hexagonal BaAgP (space group P6̄m2, no. 187) by DFT (LDA) → average volume per atom 24.5 Å³/atom; vs measured: BaAgP (P63/mmc): volume 25.76 Å³/atom (diffraction)
Cu3Au-type Mn₃Ge by DFT (PBEsol) → ΔHf -0.07 eV atom⁻¹
trigonal silicon phosphide (SiP) (space group P3̄m1, no. 164) by revM06 → theoretical band-gap energy 2.20 eV; vs measured: SiP (Cmc21): band gap 1.71 eV
Ir5CuAl4 (space group P4/mmm), on the lattice of Ni5CuAl4 by N12 → electronic density of states near the Fermi level (within about 0.2 eV) 0.214 states/eV per atom
trigonal CsZnGaF₆ (space group P312, no. 149) by DFT (r2SCAN) → frequency of the lowest Γ-point optical mode (negative values denote imaginary frequencies) 57.34 cm⁻¹, average high-frequency dielectric constant 2.023, direction-averaged n(0) 1.423, birefringence n∥ − n⊥ relative to the optic axis -0.020
Mo3Rh2Cu3 (space group P-4m2) by hybrid DFT (HSE06) → ΔHf 0.10 eV atom⁻¹
tetragonal PbZnTe₂ (space group P4̄m2, no. 115) by LAK → electron effective mass m* 0.77 m_0
tetragonal RhIr₄Al₅ (space group P4/mmm, no. 123) by DFT (PBEsol) → average volume per atom 13.3 Å³/atom
trigonal W₂V₄C₅Si (space group P3m1, no. 156) by DFT (PBEsol) → electron-phonon resistivity at 300 K 78.1 uOhm cm
HgZn3Se3Te (space group Pmm2) by DFT (PBEsol) → incompressibility 57 GPa
tetragonal Au₃Hg₂ (space group I4/mmm, no. 139) by r2SCAN+SOC (remark: doubtful: it includes the strain energy of another functional's geometry) → ΔHf 0.07 eV atom⁻¹
P2Se3 (space group P-3m1) by r2SCAN+D3(BJ) → theoretical Eg^dir 0.502 eV